Calculated properties

Measurements on La2O3 (Ia-3) find a volume of 18.62 Å³/atom (diffraction). Calculations on hexagonal La₂O₃ with r2SCAN+rVV10 yield a cell volume per atom of 16.2 Å3/atom.
In the lab, Na3PS4 (P-421c) shows a volume of 21.44 Å³/atom (300 K, diffraction). With vdW-DF2, we obtain for tetragonal Na3PS4 in P-421c a cell volume per atom of 22.5 Å3/atom.
Calculations on NaCl-type CaSe with PBEsol yield a cell volume per atom of 25.2 Å3/atom.
Calculations on vacancy-ordered double perovskite Cs₂SnBr₆ in Fm3̄m with PBE yield a cell volume per atom of 39.6 Å3/atom.